Computed values

formula	symmetry	system	theory	remark	result	observed
β-HgS	#216	vanadium dopant on a Hg site, 1 of 27 replaced	PBEsol	doubtful	substitution energy -0.7 eV	-
SrCuSF	#129	-	SCAN+rVV10	-	computed widest gap near the Fermi level 1.984 eV; computed gap between filled and empty levels 1.984 eV	band gap = 3.1 eV
Ga2Al	#123	neutral Al self-interstitial, 54-atom host supercell	PBEsol+D3(BJ)	-	density of states within about 0.4 eV of the Fermi level 0.383 states/eV per atom	-
wurtzite InP	#186	Ir dopant on an In site, 1 of 18 replaced	r2SCAN	doubtful	net spin moment of the cell 0.500 μB; largest spin moment on one atom 0.168 μB	-
Rb2CdSbH	#11	(010) face, thickness t = 7.1 Å	PBEsol	-	surface energy 0.3 J/m²	-
Bi2InSe4Cl	#12	neutral Se vacancy (next to 2 Bi and 1 In), 24-atom supercell, elemental reference states	rev-vdW-DF2	doubtful: it includes the strain energy of another functional's geometry	formation energy 1.8 eV	-
ordered W0.5Mo0.5S1.5Se0.5	-	In dopant on a W site in a sheet, 1 of 6 replaced	WC	-	net spin moment of the cell 0.972 μB; largest spin moment on one atom 0.129 μB	-
ordered Mg0.375Zn0.625O	#6	-	AM05	-	volume 12 Å³ per atom	-